With HSE03, we obtain for a 2D slab of H1 Si3 Sn1 (Cl-terminated in place of the outermost H) a computed min. direct gap of 1.232 eV.
Calculations on alpha-Ta with DFT (PBE) yield an a of 3.318 angstrom. When it is measured, a = 3.32 Å (bcc).
With rev-vdW-DF2, we obtain for the (1 0 0) ordered Zr0.5Ti0.5Si surface (Pmn21) (slab thickness = 7.4 Å) (remark: doubtful: it includes the strain energy of another functional's geometry) a surface energy of 2.08 J/m2.
Calculations on a 2D slab of As2 S3 (P-1) (layer number N = 1) with PBEsol+D3(BJ) (remark: doubtful) yield an electron effective mass of 0.66 m₀.
With SevenNet-0 (machine-learned potential), we obtain for the (11-20) Mg2 O3 Zn1 surface (P-3m1) (slab thickness = 9.0 Å) a surface energy of 1.89 J/m2.
Calculations on a neutral H interstitial in Ni (Fm-3m) (27-atom cell) with DFT (PBE) (remark: doubtful: the k-mesh, or the interpolation on it, may be too coarse) yield a total spin moment per cell of 16.72 μB.
With vdW-DF-cx, we obtain for Mo6 Ni1 Rh1 (Pm-3) a DOS near EF (about ±0.4 eV) of 1.123 states/eV per atom.
With MACE-MPA-0+D3(BJ) (machine-learned potential), we obtain for ordered Sn0.5Si0.5O2 (C2221) a bulk elastic modulus of 9 GPa.
With DFT (PBE), we obtain for an arsenic-for-germanium substitution (As_Ge) in ordered PtGe0.5Si0.5 (P21/m) (12.5% As substitution) a DOS near EF (about ±0.4 eV) of 0.304 states/eV per atom.
Calculations on B2 PdCu (Pm-3m) with r2SCAN meta-GGA yield a DOS near EF (about ±0.4 eV) of 0.585 states/eV per atom.
With DFT-LDA, we obtain for wurtzite SiC a formation energy of -0.28 eV atom⁻¹. Experimentally, SiC (phase not stated) has a formation enthalpy of -65.3 kJ/mol (298 K, marked uncertain).
With r2SCAN meta-GGA, we obtain for a (110) slab of Au2 In1 Sc1 (thickness t ≈ 7 Å) a computed bandgap of 0.00 eV.
Calculations on Ba2 H6 Li1 Na1 Pd2 (P-3m1) with MACE-MPA-0 (machine-learned potential) yield a polycrystalline shear modulus in the Voigt-Reuss-Hill approximation of 10.23 GPa, a Hill-averaged Young's modulus of 28.32 GPa, a maximum zone-centre phonon frequency ω_max of the modelled cell of 1469 cm⁻¹, an excess enthalpy over a mechanical mixture of P63/mmc NaBaPdH3 and P63/mmc LiBaPdH3 of 0.340 meV per atom and an isotropic Poisson ratio (VRH) of 0.384.
Calculations on a neutral interstitial hydrogen atom (H_i) in α-cristobalite SiO2 (P41212) (cell size N_atoms = 24) with PBEsol+D3(BJ) yield a computed largest energy gap near the Fermi level of 3.289 eV and a computed energy gap between occupied and unoccupied states of 3.289 eV. Experiment gives undoped SiO2 (quartz, P3121) a band gap of 9.0 eV (approximate).
Calculations on the (1 0 0) Co1 Ni2 Si6 surface (Immm) (slab thickness = 5.7 Å) with DFT (PBE) yield a surface energy of 1.49 J/m2.
Calculations on Bi2 O2 Te1 (I4/mmm) with DFT (PBEsol) yield an a of 3.968 angstrom and a lattice parameter c of 12.62 angstrom. As measured, it has a = 3.98, c = 12.7 Å (tetragonal layered).
Calculations on a (110) slab of Al (thickness ≈ 10 Å, Ni substituted for the outermost Al) with DFT-LDA yield a DOS near EF (about ±0.2 eV) of 0.487 states/eV per atom.
With r2SCAN+rVV10, we obtain for the (0 1 0) O5 Ta2 surface (Pmmn) (slab thickness = 19.5 Å) a VBM depth below vacuum of 5.87 eV.
Calculations on the (1 1 0) zinc-blende SnC surface (H-capped slab of thickness 9.0 Å) with HSE06@PBE yield an electron affinity χ of 2.49 eV.
With DFT-LDA, we obtain for the (1 0 0) O2 Zr1 surface (C2/m) (slab thickness = 6.3 Å) a VBM depth below vacuum of 7.71 eV.
With DFT (PBE), we obtain for the (010) surface of Hf2ZrCN2 (Imm2) (6.9 Å film) a surface energy of 1.52 J/m2.
With DFT (PBE), we obtain for a neutral oxygen vacancy (V_O) (site 4 of 8) in ordered Mg0.125Zn0.875O (Pm) (cell size N_atoms = 32) an average outward relaxation of the first-neighbor shell around the defect of -0.153 angstrom and a displacement d_max of the most displaced host atom of 0.239 angstrom.
Calculations on a tellurium-for-antimony substitution (Te_Sb) (site 1 of 2) in As2 In3 Sb1 (Pm) (substituted fraction x = 1/4) with r2SCAN meta-GGA (remark: doubtful) yield a substitution energy of 0.00 eV.
Calculations on a boron-for-carbon substitution (B_C) (site 3 of 4) in C7 Ta5 Zr2 (C2/m) (substituted fraction x = 1/21) with DFT (PBE) yield a substitution energy of 0.00 eV.